B2 AuCd (Pm-3m), biaxial ε∥ = +0.5%, (110) plane by DFT (PBEsol) => atomic volume 18.4 A^3/atom; vs measured: unstrained AuCd (Pm-3m): volume 18.30 Å³/atom (diffraction)
Sn2CGe (P-4m2) by PET-OMat-S (machine-learned potential) (remark: without LO-TO splitting) => highest optical phonon frequency at Γ 448 cm-1
SnSi5 (Imm2) by GFN1-xTB (tight binding) (remark: without LO-TO splitting) => highest optical phonon frequency at Γ 478 cm-1
In3Al4P3As4 (R3m), under an applied pressure of 1.5 GPa by r2SCAN meta-GGA => computed minimum direct band gap 1.468 eV
Cs2NaLuCl6 (Fm-3m), keeping the Cs2NaLaCl6 lattice by DFT (PBE) => average high-frequency dielectric constant 2.572, zero-frequency electronic refractive index (directional average) 1.604, optical anisotropy Δn (ne − no) 0.000
cubic BaTiO3 (Pm-3m), biaxial ε∥ = -1%, (111) plane by PET-MAD-S 1.6 (machine-learned potential) => energy difference ΔE with respect to the unstrained lattice 3.087 meV/atom, average of the two in-plane principal stresses (tension taken as positive) -3.932 GPa
BaPbZr2O6 (P4/mmm) by DFT-LDA (remark: doubtful) => me* 0.91 m0
In3Al3P4As2 (Cm) by PBEsol+D3 => directionally averaged hole effective mass (harmonic mean) 0.257 m0
PbIrPAs (P3m1), biaxial ε∥ = +1%, (0001) plane by r2SCAN meta-GGA => out-of-plane strain normal to (0001) -0.613 %
ordered NiSi0.25Ge0.75 (Pm), biaxial ε∥ = -2.4%, (100) plane by SCAN => DOS within ~0.2 eV of EF 0.258 states/eV per atom
LuGaPAs (Pmm2), -1.6% biaxial strain in the (010) plane by PET-OMat-S (machine-learned potential) (remark: without LO-TO splitting) => highest optical phonon frequency at Γ 301 cm-1
orthorhombic PtSi (Pnma), +0.8% uniaxial strain along [001] by DFT (PBE) => atomic volume 15.4 A^3/atom; vs measured: unstrained PtSi (Pnma): volume 14.79 Å³/atom (diffraction)
HfZrCN (Cm), ε = +1.6% along [100], all other strain components zero by DFT-LDA => average nearest-neighbor distance ⟨dNN⟩ 2.273 Å, minimum distance from C to its nearest neighbors 2.250 Å, largest C–ligand distance in the first coordination shell 2.299 Å
delta-TiN by GFN1-xTB (tight binding) (remark: without LO-TO splitting) => highest optical phonon frequency at Γ 283 cm-1
Ga2PAs (Pmn21) by mBJ (remark: doubtful) => me* 0.22 m0
ErGa3 (Pm-3m), under an applied pressure of 5 GPa by MACE-MPA-0 (machine-learned potential) => atomic volume 18.1 A^3/atom; vs measured: ErGa3 (Pm-3m) at ambient pressure: volume 18.67 Å³/atom (diffraction)